Calculated properties

KCo2In9 intermetallic (space group P6/mmm, hexagonal), (10-10) in-plane biaxial strain of +3%; AM05; density of states N(E) averaged over approximately EF ± 0.4 eV 0.410 states/eV per atom
Ca2AsCl (space group P3m1); LDA; Voigt–Reuss–Hill shear modulus 10.76 GPa; polycrystalline Young's modulus (Hill) 29.63 GPa; stiffness matrix element C11 68.33 GPa; stiffness matrix element C12 23.10 GPa; stiffness matrix element C13 26.01 GPa
LaLuAl2O6 (lanthanum lutetium aluminum oxide) (space group R32, rhombohedral), biaxially strained by +2.4% in the (0001) plane, cell otherwise fixed; r²SCAN; hole effective mass (harmonic mean over directions) 0.953 m0; average in-plane stress (tensile positive) 11.81 GPa
NiAl (space group R-3m), +1.5% biaxial strain in the (0001) plane; GGA-PBE; volume per atom 12.9 Å³/atom; vs lab value: unstrained NiAl (Pm-3m): volume = 11.96 Å³/atom (diffraction)
YInSnMoS8 (space group I-4m2), on the lattice of YInGeMoS8; LDA (remark: doubtful); density of states N(E) averaged over approximately EF ± 0.4 eV 0.191 states/eV per atom
InGa2PAs2 (space group P3m1), -1.2% uniaxial strain along [1-100]; CHGNet 0.3.0 (machine-learned potential); volume per atom 24.3 Å³/atom
VO2(B) (space group C2/m), +4.5% shear strain between [010] and [100]; LDA; total magnetic moment per atom 0.33 μB/atom
hcp Y (space group P63/mmc); r²SCAN; density of states N(E) averaged over approximately EF ± 0.2 eV 1.869 states/eV per atom; Fermi velocity averaged over the Fermi surface 2.793 10⁵ m/s